Calculated properties

Q: What does DFT-r2SCAN give for InAl3P4 [Pmn21]?
A: The ion-clamped dielectric constant (r²SCAN) is 7.86.

Task: estimate the DFT-r2SCAN result for PbSc$_{2}$Se$_{4}$ [Pnma].
Answer: ion-clamped dielectric constant (r²SCAN) 10.04

Task: estimate the DFT-r2SCAN result for Lu$_{2}$O$_{2}$(CN$_{2}$) [P$\bar{3}$m1].
Answer: ion-clamped dielectric constant (r²SCAN) 3.92

Task: estimate the DFT-r2SCAN result for Ruddlesden-Popper Sr$_{2}$TiO$_{4}$ [I4/mmm].
Answer: ion-clamped dielectric constant (r²SCAN) 4.55
Measurements on it find an electronic permittivity of 4.5 (powder, infrared reflectivity fit).

Q: What does DFT-r2SCAN give for scheelite-type BaWO4 [I41/a]?
A: The ion-clamped dielectric constant (r²SCAN) is 3.27.

Task: estimate the DFT-r2SCAN result for TlGaSe$_{2}$ [I4/mcm].
Answer: ion-clamped dielectric constant (r²SCAN) 8.21
Experiment gives TlGaSe2 (C2/c) an electronic permittivity of 7.84 (in the basal plane, 300 K, Wemple-DiDomenico fit to the visible and near-infrared index).

Q: What does DFT-r2SCAN give for SnS [Pca2$_{1}$]?
A: The ion-clamped dielectric constant (r²SCAN) is 9.31.
Experimentally, SnS (Pnma) has an electronic permittivity of 14 (single crystal, along c, 300 K, oscillator fit to polarised far-infrared reflectivity).

Q: What does DFT-r2SCAN give for luzonite-type In$_{0.25}$Ga$_{0.75}$P [P$\bar{4}$3m]?
A: The ion-clamped dielectric constant (r²SCAN) is 9.49.

Q: What does DFT-r2SCAN give for CuAu-ordered GaAlAs2 [P-4m2]?
A: The ion-clamped dielectric constant (r²SCAN) is 9.74.

Q: What does DFT-r2SCAN give for PdIn$_{2}$I$_{8}$ [C2/m]?
A: The ion-clamped dielectric constant (r²SCAN) is 4.99.

Task: estimate the DFT-r2SCAN result for YCuSeS [P3m1].
Answer: ion-clamped dielectric constant (r²SCAN) 8.10

Q: What does DFT-r2SCAN give for ordered LaGa$_{0.5}$Al$_{0.5}$O$_{3}$ [R$\bar{3}$]?
A: The ion-clamped dielectric constant (r²SCAN) is 4.48.

Q: What does DFT-r2SCAN give for GaGeSe [R$\bar{3}$m]?
A: The ion-clamped dielectric constant (r²SCAN) is 8.41.

Q: What does DFT-r2SCAN give for SrPbTe$_{2}$ [I4$_{1}$/amd]?
A: The ion-clamped dielectric constant (r²SCAN) is 11.10.

Q: What does DFT-r2SCAN give for Ti$_{13}$W$_{2}$O$_{32}$ [C2]?
A: The ion-clamped dielectric constant (r²SCAN) is 5.84.

Task: estimate the DFT-r2SCAN result for Ba3Ge2Si2Te [I-42m].
Answer: ion-clamped dielectric constant (r²SCAN) 9.32

Q: What does DFT-r2SCAN give for HfZr2N4 [I-42d]?
A: The ion-clamped dielectric constant (r²SCAN) is 10.86.

Q: What does DFT-r2SCAN give for HfS$_{3}$ [P2$_{1}$/m]?
A: The ion-clamped dielectric constant (r²SCAN) is 6.80.

Task: estimate the DFT-r2SCAN result for CaY$_{2}$Se$_{4}$ [I$\bar{4}$2d].
Answer: ion-clamped dielectric constant (r²SCAN) 7.85

Task: estimate the DFT-r2SCAN result for YGaF$_{6}$ [R$\bar{3}$].
Answer: ion-clamped dielectric constant (r²SCAN) 2.17

Q: What does DFT-r2SCAN give for CaCu2O2 [I41/amd]?
A: The ion-clamped dielectric constant (r²SCAN) is 6.05.

Q: What does DFT-r2SCAN give for ordered In$_{0.5}$GaAl$_{0.5}$O$_{3}$ [C2/c]?
A: The ion-clamped dielectric constant (r²SCAN) is 3.64.

Task: estimate the DFT-r2SCAN result for Ag$_{2}$MoO$_{4}$ [Fddd].
Answer: ion-clamped dielectric constant (r²SCAN) 4.56

Task: estimate the DFT-r2SCAN result for BaLuGaO4 [Pnma].
Answer: ion-clamped dielectric constant (r²SCAN) 3.37